Simulation summary

chalcostibite CuSbS2 by hybrid DFT (HSE06) -> enthalpy of formation -0.32 eV atom⁻¹; vs expt.: formation enthalpy = -126.9 kJ/mol (powder, 298 K, EMF with a Cu+ solid electrolyte)
monoclinic Ho3W2B10 (P2/m, monoclinic) by DFT-PBE -> ρ 9.85 g/cm³, E_hull (compound itself excluded from the hull) 71 meV atom⁻¹, electronic density of states at the Fermi level N(EF) 0.23 per eV per atom
monoclinic Mg2ZnN2 (P2_1/m, monoclinic) by r2SCANh -> calculated Eg 2.04 eV
BeGeF4 (P21/m) by r2SCAN+rVV10 -> calculated energy gap of a single layer in vacuum 5.86 eV
triclinic PdSBr2 (P-1, triclinic) by r2SCAN+rVV10 -> ρ 4.98 g/cm³, E_hull (compound itself excluded from the hull) 28 meV atom⁻¹, atomization energy per atom 2.92 eV atom⁻¹
monoclinic LiLuO2 (P2_1/c, monoclinic) by hybrid DFT (HSE06) -> calculated Eg 5.81 eV
hexagonal Al3BC (P6_3/mmc, hexagonal) by DFT (r2SCAN) -> ρ 2.85 g/cm³, E_hull (compound itself excluded from the hull) 7 meV atom⁻¹, atomization energy per atom 5.11 eV atom⁻¹
orthorhombic AgFeCrF7 (Cmc2_1, orthorhombic) by r2SCAN+rVV10 -> mean atomic volume 13.4 A^3/atom
trigonal Ta3S4 (P-3m1, trigonal) by r2SCAN+rVV10 -> magnetization M 0.00 μB per atom
monoclinic Na2MgSiS4 (Pc, monoclinic) by r2SCAN+rVV10 -> magnetization M 0.00 μB per atom
orthorhombic Cu2ZnO3 (F222, orthorhombic) by r2SCAN+rVV10 -> energy by which FM order is favored over the best competing order -26 meV per magnetic atom
MnH2F4 (Fdd2) by r2SCANh -> r2SCANh band gap 5.29 eV, minimum direct gap minus fundamental gap from r2SCANh 0.00 eV
orthorhombic KCu5S4 (Amm2, orthorhombic), no spin by DFT (r2SCAN) -> enthalpy of formation -0.41 eV atom⁻¹
tetragonal LaIrSi3 (I4mm, tetragonal), compare: mixture by RPBE against the same mixture -> RPBE energy relative to the mixture of competing phases -62 meV atom⁻¹
Mg(SO3F)2·2H2O (P21/c) by r2SCAN+rVV10 -> mean atomic volume 12.0 A^3/atom
NaAlO2 (Pna21) by DFT (r2SCAN) -> shear elastic modulus 46.6 GPa, Young's modulus 119 GPa
monoclinic SBr2 (Cc, monoclinic) by hybrid DFT (HSE06) -> calculated Eg 2.09 eV
cubic PbTiF6 (Fm-3m, cubic) by DFT (r2SCAN) -> calculated min. direct gap 4.22 eV
orthorhombic LiMg2Rh2Sb (Amm2, orthorhombic) by DFT (r2SCAN) -> mean atomic volume 16.3 A^3/atom
hexagonal KRuO3 (P6_3/mmc, hexagonal) by DFT (r2SCAN) -> mean atomic volume 12.6 A^3/atom
Li3As (P63/mmc) by AFQMC on cohesion (against r2SCAN) -> change in cohesive energy on going from DFT to auxiliary-field QMC 0.07 eV atom⁻¹
orthorhombic Li3BaAgS3 (Pmm2, orthorhombic) by hybrid DFT (HSE06) -> calculated Eg 2.64 eV
tetragonal La2FeOsN5 (P4/mmm, tetragonal) by DFT (r2SCAN) -> magnetization M 0.24 μB per atom
tetragonal Mg9Ni4Al2O16 (P4/mmm, tetragonal) by a study of an altermagnet's splitting in HSE06 (with PBEsol's k-mesh correction) (remark: from a coarse k-mesh) -> average altermagnetic spin splitting (HSE06) 0.061 eV
rhombohedral LaWN3 (R-3c, rhombohedral), no spin by DFT-PBE -> compression modulus 229 GPa
tetragonal GdSb2O4Cl (P4/mmm, tetragonal) by r2SCAN+rVV10 -> magnetization M 0.00 μB per atom
tetragonal Tl2PbCl4 (I-42d, tetragonal) by hybrid DFT (HSE06) -> calculated Eg 3.29 eV
trigonal BaCoO2 (P3_121, trigonal), transition: Néel by r2SCAN+U fit to orders, mean field -> molecular-field Néel point (fit to ordered spin states) 281 K
tetragonal KAlSe2 (I4/mcm, tetragonal) by r2SCAN+rVV10 -> magnetization M 0.00 μB per atom
monoclinic CsAgCd2P2 (C2/m, monoclinic) by r2SCAN+rVV10 -> shear elastic modulus 13 GPa, Young's modulus 35 GPa
Na3Au(N3)2 (P-3m1) by r2SCAN+rVV10 -> magnetization M 0.00 μB per atom
cubic LiYbSb (F-43m, cubic) by DFT (r2SCAN) -> ρ 6.98 g/cm³, E_hull (compound itself excluded from the hull) 186 meV atom⁻¹, atomization energy per atom 2.92 eV atom⁻¹, electronic density of states at the Fermi level N(EF) 0.14 per eV per atom